First-principles data

Formula & Symmetry & System & Functional & Remark & Result & experimental value \\
\hline
W2InRbO8 & P-3m1, #164 & - & DD-r²SCANH with spin-orbit coupling & - & calculated band gap 8.45 eV & - \\
Mn4NbTi5 & P4/mmm, #123 & - & DFT (r2SCAN) & - & density 6.36 g/cm³; energy above competing phases 19 meV/atom; cohesive energy 4.36 eV/atom; states at Fermi level 0.86 per eV per atom & - \\
ErOBr & P4/nmm, #129 & - & HSE06+D3 & - & formation energy -3.19 eV/atom & - \\
perovskite GaLuO3 & Pnma, #62 & - & r²SCANh & - & magnetic moment 0.00 μB/atom & - \\
Lu2EuO4 & Pnma, #62 & - & hybrid DFT (HSE06) & - & calculated least direct gap 2.06 eV; calculated band gap with spin-orbit coupling 1.90 eV & - \\
Ga4Co2Mn & P4/mmm, #123 & (112) surface & DFT (r2SCAN) & - & surface energy 1.43 J/m2 & - \\
MgPb2O3 & Pnma, #62 & - & AMSET without the carriers' screening of phonons (r²SCAN's bands fitted to HSE06's, with spin-orbit coupling) & - & mobility of holes at 600 K by AMSET 2 cm²/(V s); peak power factor with holes at 600 K by AMSET 2.0 μW/(cm K²); Seebeck coefficient with 10¹⁹ holes per cm³ at 600 K by AMSET 440 μV/K; peak figure of merit with holes at 600 K for an assumed lattice 0.11; mobility of holes at 600 K by AMSET along the second-best axis 2 cm²/(V s); rate at which polar phonons scatter holes in the pure crystal at 600 K 635.4 per ps & - \\
Na6CaBr8 & Fm-3m & - & hybrid DFT (HSE06) & - & calculated least direct gap 5.46 eV; density 3.11 g/cm³; energy above competing phases -1 meV/atom & - \\
ZnAuLi2 & F-43m, #216 & - & r²SCAN, intrinsic part, bands filled at 300 K & - & spin Hall conductivity in r2SCAN with the spin along its own flow 0 ħ/e S/cm; spin Hall conductivity in r2SCAN 451 ħ/e S/cm & - \\
olivine-type MgCaGeO4 & - & - & DFT (r2SCAN) & - & volume 12.8 Å³/atom & - \\
SnSc3B & Pm-3m, #221 & compare: elements & RPBE & - & volume in RPBE 20.72 Å³ per atom; formation energy in RPBE -0.595 eV per atom & volume = 19.10 Å³/atom (diffraction) \\
ordered GaSb0.75As0.25 & I-42m, #121 & - & r²SCAN+rVV10 & - & bulk modulus 60 GPa & - \\
Ga5Ti4 & I4/mmm, #139 & - & DFT (r2SCAN) & - & volume 15.8 Å³/atom & - \\
ordered BeSiAs1.5P0.5 & C2, #5 & - & full matrix elements in PBEsol, on HSE06's bands & - & electron mobility from full matrix elements 590 cm²/(V s) & - \\
YPdAu2 & Pmmn & (012) surface & DFT (r2SCAN) & - & surface energy 1.26 J/m2 & - \\
Cs2Se3 & Cmc2_1, #36 & - & r²SCAN+rVV10 & - & bulk modulus 15 GPa & - \\
CdAg2GeTe2S2 & C2, #5 & - & DFT (r2SCAN) & - & lattice thermal conductivity in its best direction at 300 K by the Boltzmann equation in r2SCAN 0.53 W/(m K) & - \\
Fe13Ge3 & Pm-3m, #221 & (210) surface & DFT (r2SCAN) & - & surface energy 2.02 J/m2 & - \\
ZrLa2S5 & Pnma, #62 & - & Boltzmann equation in r²SCAN & - & share of the lattice thermal conductivity that is tunnelling between modes at 300 K by the Boltzmann equation in r2SCAN 12.97 %; ratio of the best direction's lattice thermal conductivity to the worst's at 300 K by the Boltzmann equation in r2SCAN 1.58; lattice thermal conductivity in its worst direction at 300 K by the Boltzmann equation in r2SCAN 1.70 W/(m K); mean width of the phonons, as a share of their frequency, at 300 K by the Boltzmann equation in r2SCAN 1.96 %; mean lattice thermal conductivity in r2SCAN at 300 K 2.21 W/(m K) & - \\
Lu6TeO12 & R-3 & - & DFT (r2SCAN) & - & formation energy -3.36 eV/atom & - \\
beryllium diphosphide & C2/c, #15 & - & HSE06 with spin-orbit coupling where it matters, at 300 K & - & density-of-states mass of the holes in HSE06 0.66 mₑ & - \\
Cu2SrO3 & Cmmm, #65 & - & r²SCAN+U & - & volume 13.2 Å³/atom & - \\
Sc6GeS3 & C2/m, #12 & - & DFT (r2SCAN) & - & volume 20.7 Å³/atom & - \\
Pb2PoTe & R-3m, #166 & - & hybrid DFT (HSE06) & - & calculated least direct gap 0.89 eV; calculated band gap with spin-orbit coupling 0.06 eV & - \\
HgCu2GeTe2Se2 & C2, #5 & - & r²SCAN+rVV10 & - & density 6.64 g/cm³; energy above competing phases 20 meV/atom; cohesive energy 3.13 eV/atom & - \\
V3W & Fm-3m & - & DFT (r2SCAN) & - & magnetic moment 0.00 μB/atom & - \\
V2Cu5O10 & P2_1/c, #14 & - & r²SCAN+U & with a line 90% as strong at 788 cm⁻¹ & frequency of the strongest infrared line 970 cm⁻¹ & - \\
kesterite-type ZnAg2GeS4 & - & temperature: 300, mass of: S, mass: 127.6 & Boltzmann equation in r²SCAN+rVV10, with S's mass set to 127.6 & - & mean lattice thermal conductivity at 300 K by the Boltzmann equation in r2SCAN, with one element's mass changed 0.64 W/(m K); lattice thermal conductivity in its best direction at 300 K by the Boltzmann equation in r2SCAN, with one element's mass changed 0.69 W/(m K); lattice thermal conductivity in its worst direction at 300 K by the Boltzmann equation in r2SCAN, with one element's mass changed 0.55 W/(m K); ratio of the best direction's lattice thermal conductivity to the worst's at 300 K by the Boltzmann equation in r2SCAN, with one element's mass changed 1.26; mean lattice thermal conductivity with one isotope of each element at 300 K by the Boltzmann equation in r2SCAN, with one element's mass changed 0.65 W/(m K); mean width of the phonons, as a share of their frequency, at 300 K by the Boltzmann equation in r2SCAN, with one element's mass changed 5.64 % & - \\
MnSrO2I & Cmcm, #63 & - & Boltzmann equation in r²SCAN+U & - & share of the lattice thermal conductivity that is tunnelling between modes at 300 K by the Boltzmann equation in r2SCAN+U 4.21 %; mean width of the phonons, as a share of their frequency, at 300 K by the Boltzmann equation in r2SCAN+U 2.02 % & - \\
PrNiSb & P63/mmc & - & DFT (r2SCAN) & - & width of the hyperbolic range of photon energy 0.08 eV; chroma C* 8; lightness L* 66.6; redness a* 5; yellowness b* 5; least plasma energy over polarisations 1.84 eV & - \\
chlorine & Cmce, #64 & - & hybrid DFT (HSE06) & - & magnetic moment 0.00 μB/atom & - \\
ordered ScMg0.5Zn1.5 & P4/mmm, #123 & - & DFT (r2SCAN) & - & density 4.75 g/cm³; energy above competing phases 50 meV/atom; cohesive energy 2.67 eV/atom; states at Fermi level 0.53 per eV per atom & - \\